First-principles data

| compound | space group | case | measured | theory | result |
|---|---|---|---|---|---|
| ZnNi₂TeO₆ | R3, rhombohedral | - | - | r²SCAN | calculated density 6.45 g/cm3; energy relative to competing phases 8 meV/atom; E_coh 4.27 eV/atom |
| manganese iron sulfide Mn₂FeS₃ | P6₃22, hexagonal | - | - | r²SCAN | volume per atom 16 Å^3/atom |
| intermetallic MgPb₅ | I4/mcm, tetragonal | - | - | r²SCAN | volume per atom 31 Å^3/atom |
| intermetallic RbBi | P2₁2₁2₁, orthorhombic | - | - | HSE06+D3 | formation energy from the elements -0.4 eV/atom |
| lithium gallium aluminum oxide Li₂GaAlO₄ | C2/m, monoclinic | - | - | HSE06 | calculated E_g^dir 7.05 eV |
| GaSbO4 | I41md | - | GaSbO4 (rutile, P42/mnm): density = 6.54 g/cm³ | r²SCAN | calculated density 6.58 g/cm3; energy relative to competing phases -102 meV/atom; E_coh 4.59 eV/atom |
| hafnium telluride Hf₂Te | P6₃/mmc, hexagonal | - | - | r²SCAN | formation energy from the elements -0.5 eV/atom |
| WI3 | P63/mcm | element: W | - | PBEsol+U+V (U and V by linear response) | maximum local magnetic moment (PBEsol+U+V) 2.12 Bohr magnetons |
| Ti3CuN | Cmcm | - | - | PBEsol | volume per atom 13 Å^3/atom |
| rubidium barium bismuth fluoride RbBaBiF₆ | P3, trigonal | - | - | HSE06 | formation energy from the elements -3.1 eV/atom |
| intermetallic Mn₆OsIr₆ | I4mm, tetragonal | - | - | r²SCAN | volume per atom 14 Å^3/atom |
| Bi2OCl2F2 | P-1 | gap: HSE06, wavelength: 589, thickness: 500 | - | an independent-particle absorption spectrum (r2SCAN+rVV10, shifted to HSE06's gap) | V_d 25.3 |
| Rb7Ni2F11 | I4/mmm | - | - | r2SCAN+U | volume per atom 18 Å^3/atom |
| sodium indium sulfide Na₅InS₄ | P2₁2₁2, orthorhombic | - | - | r2SCAN+rVV10 | calculated E_g 2.5 eV |
| manganese vanadium bromide MnVBr₄ | P2₁/c, monoclinic | - | - | r2SCAN+U | formation energy from the elements -1.2 eV/atom |
| manganic oxide | Imm2, orthorhombic | - | Mn2O3 (Ia-3): volume = 10.43 Å³/atom (diffraction) | r2SCAN+U | volume per atom 11 Å^3/atom |
| Pb3Se2Br2 | C2/m | - | Pb3Se2Br2 (cubic): band gap = 1.48 eV | HSEsol | calculated E_g 1.6 eV |
| rock-salt vanadium monohydride | - | - | - | PBE | net magnetic moment μ 0.0 Bohr magnetons per atom |
| rubidium thallium bromide RbTl₂Br₃ | P3̄m1, trigonal | - | - | mBJ | calculated offset of the smallest direct gap above E_g from the modified Becke–Johnson (mBJ) potential 0.00 eV |
| RbCd4As3 | R-3m | - | - | r2SCAN+rVV10 | calculated density 5.90 g/cm3; E_coh 2.25 eV/atom; total density of states (TDOS) at E_F 0.01 per eV per atom |
| niobium selenide Nb₉Se | C2/m, monoclinic | without spin polarization | - | r²SCAN | calculated density 8.33 g/cm3; E_coh 6.19 eV/atom; total density of states (TDOS) at E_F 1.07 per eV per atom |
| intermetallic EuRhIn | Pnma, orthorhombic | - | saturation moment per atom = 2.233 μB (4 K, magnetisation at 5.5 T) | r²SCAN | largest local moment 6.76 Bohr magnetons; saturation magnetization 1.20 T; abs(P(E_F)) 43 %; energy change from FM to the most stable non-FM ordering 8 meV per magnetic atom |
| CaAcV2O6 | Pmn21 | - | - | r²SCAN | volume per atom 12 Å^3/atom |
| rubidium hexafluoronickelate(IV) | Fm3̄m, cubic | - | - | r2SCAN+rVV10 | calculated density 4.00 g/cm3; energy relative to competing phases -113 meV/atom; E_coh 3.85 eV/atom |